We ran PBEsol on cubic Hf₄C₃N (Pm-3m) and found that its ΔE_f is -1.40 eV per atom.
We ran PBEsol on rhombohedral B₂NP (R3m) (-0.8% (11-20) biaxial strain) and found that its volume per atom is 8.6 Å3/atom.
We ran PBEsol on rhombohedral InAlO₃ (R32) (remark: without LO-TO splitting) and found that its top zone-centre optical mode is 668 cm-1.
We ran rigid-ion Morse (force field) on cubic TiO₂ (Fd-3m) and found that its volume per atom is 23.3 Å3/atom. In the lab, TiO2 (P42/mnm) shows a volume of 10.38 Å³/atom (diffraction).
We ran PBE on trigonal HfGe₂SiO₈ (P3) and found that its a-axis lattice constant is 5.402 Å, its lattice constant c is 9.458 Å, its mass per unit volume is 3.333 g cm⁻³, its mean nearest-neighbor separation is 1.716 Å, its d_min(Ge–first shell) is 1.735 Å and its d_max from Ge to its first coordination shell is 1.770 Å.
We ran r2SCAN on Pb3SnTi2O9 (Cmmm) and found that its mass per unit volume is 8.534 g cm⁻³, its mean nearest-neighbor separation is 2.100 Å, its a-axis lattice constant is 5.642 Å, its lattice constant b is 16.91 Å, its lattice constant c is 3.997 Å and its average of the 6 shortest interatomic distances from the Sn site is 2.038 Å.
We ran revPBE+D3(BJ) on trigonal Se (P3₁21) and found that its volume per atom is 24.0 Å3/atom. In experiments on it, the volume is 27.10 Å³/atom (diffraction).
When Ag3Cu3Sn2 (Pm) is calculated with PET-OMAD-S (machine-learned potential), the isotropic shear modulus μ (Hill approximation) is 28.59 GPa and the Young's modulus E in the Hill approximation is 78.34 GPa.
When tetragonal KCuMoN₂ (P-4m2) (-0.5% axial strain in the [100] direction) is calculated with vdW-DF2, the volume per atom is 17.7 Å3/atom.
When cubic BaTiO₃ (Pm-3m) (-2% (001) biaxial strain) is calculated with rigid-ion Morse (force field) (remark: without LO-TO splitting), the top zone-centre optical mode is 669 cm-1. When unstrained BaTiO3 (P4mm) is measured, the highest zone-centre phonon is 519 cm⁻¹ (polycrystal, Raman).
We ran PBEsol on La4Zr3O12 (R-3) (remark: without LO-TO splitting) and found that its top zone-centre optical mode is 735 cm-1.
We ran PBE0@PBE on hexagonal LaCl₃ (P6₃/m) (at 6 GPa) and found that its calculated bandgap is 7.48 eV. Experimentally, LaCl3 (P63/m) at ambient pressure has an optical gap of 6.53 eV (10 K, luminescence excitation spectrum).
When tetragonal SrCaTa₂O₆ (I-42m) is calculated with LDA, the calculated bandgap is 0.00 eV.
When tetragonal TiMoCu₂ (P4mm) is calculated with EAM (force field) (remark: doubtful: it relaxed to a cell whose proportions differ from the given one's by over 8%), the volume per atom is 14.6 Å3/atom.
We ran PET-MAD-S 1.6 (machine-learned potential) on monoclinic TiGeSi (C2/c) (-1.6% (001) biaxial strain) and found that its volume per atom is 14.5 Å3/atom.
When Na2O (Pn-3m) is calculated with SevenNet-l3i5 (machine-learned potential), the second-order elastic constant C11 is 21.81 GPa, the second-order elastic constant C12 is 31.22 GPa and the second-order elastic constant C44 is 8.23 GPa.